Calculated properties

- ordered W0.5Mo0.5S2 (Cm), atomically thin sheet, 2-layer stack: vdW-DF-cx (remark: doubtful) electron affinity 4.16 eV
- ScBi2SbTe6 (Cm), neutral Bi-on-Te antisite (site 1 of 6), 30-atom cell: r2SCAN0 (remark: doubtful) net spin magnetic moment per cell 0.004 μB, maximum local spin moment 0.001 μB
- alpha-MnTe (P63/mmc), (10-10) surface, 14.6 Å film: DFT (LDA) (remark: not the ground state) near-Fermi-level density of states (DOS, window half-width ≈ 0.2 eV) 0.747 states/eV per atom, spin polarisation of the electronic states near the Fermi level -5.45 %, maximum local spin moment 4.110 μB
- ordered ZrS1.5Se0.5 (P-3m1), neutral Se vacancy, vs. pure elements, 36 atoms/cell: DFT-PBE (remark: doubtful: it includes the strain energy of another functional's geometry) energy of formation 2.79 eV
- Pb3SSe2 (I4/mmm): DFT-r2SCAN unit-cell parameter a 4.324 Å, c lattice constant 18.34 Å
- Mo2S8TaW (Pmm2), neutral W on the S site (next to 1 Mo and 2 W), 24-atom supercell: GFN1-xTB (tight binding) (remark: doubtful: it relaxed to a cell whose proportions differ from the given one's by over 8%) near-Fermi-level density of states (DOS, window half-width ≈ 0.4 eV) 0.280 states/eV per atom
- MgFeF4 (Cmmm), (010) surface, 10.2 Å film: DFT-PBEsol magnetic moment 0.67 μB/atom
- (010) AsGaIn2Sb2 surface (Imm2), 20.2 Å thin film: PBE+D3 (remark: doubtful: the k-points may have missed a band edge, or a crossing of bands) electron affinity 4.49 eV
- (001) rocksalt SeSn surface (Fm-3m), 14.9 Å thin film: DFT (LDA) electron affinity 4.23 eV [measured: SeSn (orthorhombic (GeS-type, Pnma)): electron affinity = 4.03 eV ((100) face, photoemission plus optical absorption)]
- (11-20) ordered Cd0.5Zn0.5Se surface (R3m), 6.3 Å thin film: HSE06@PBE electron affinity 3.85 eV
- Cu2TlSe2 (I4/mmm), (100) surface, 3.8 Å film: DFT-PBE (remark: doubtful: it includes the strain energy of another functional's geometry) surface energy per unit area 0.39 J/m²
- CN3NbTi3 (R3m): DFT-PBEsol V/N 9.8 A^3/atom
- RuPdSi4 (R-3m): revPBE (remark: doubtful: it includes the strain energy of another functional's geometry) heat of formation -0.25 eV per atom
- AsIn: GFN1-xTB (tight binding) V/N 28.2 A^3/atom [measured: volume = 27.79 Å³/atom (diffraction)]
- (11-20) hexagonal GeMnNi surface, 8.2 Å thin film: DFT-PBE magnetic moment 1.10 μB/atom
- (010) ordered TiSi0.5Ge0.5 surface (C2/m), 3.6 Å thin film: PET-OMat-S (machine-learned potential) surface energy per unit area 1.54 J/m²
- (100) SiTi surface (Cmmm), 9.1 Å thin film: DFT-r2SCAN workfunction 3.92 eV
- MgCdSe2 (I-42d), (110) surface, 6.4 Å film: DFT-PBEsol surface energy per unit area 0.45 J/m²
- Ta4BC (I422): DFT-PBEsol theoretical band gap 0.00 eV
- MgZnO2 (R-3m), (10-10) surface, 4.4 Å film: MACE-MPA-0 (machine-learned potential) surface energy per unit area 1.77 J/m²
- AsGaInP (Pmm2), neutral P vacancy (next to 4 Ga), 24-atom supercell: DFT-r2SCAN theoretical E_gap (HOMO-LUMO) 0.000 eV
- YScTa2O8 (P2), neutral O vacancy (next to 2 Ta and 1 Y), 24-atom cell, from the pure elements: MACE-MPA-0 (machine-learned potential) energy of formation 6.28 eV
- wurtzite AlP (P63mc), (10-10) surface, 6.6 Å film: HSE06@PBE IP 6.22 eV
- Ag2CO3 (P21/m): DFT-PBE unit-cell parameter a 3.351 Å, lattice constant b 9.747 Å, c lattice constant 5.061 Å, ρ_calc 5.594 g/cm^3, mean NN distance 1.604 Å, angle between the a and c axes of the conventional cell 98.01 ° [measured: a = 4.852, b = 9.553, c = 3.255 Å (diffraction structure refinement, on the paper's own axes), density = 6077 kg/m³ (298 K)]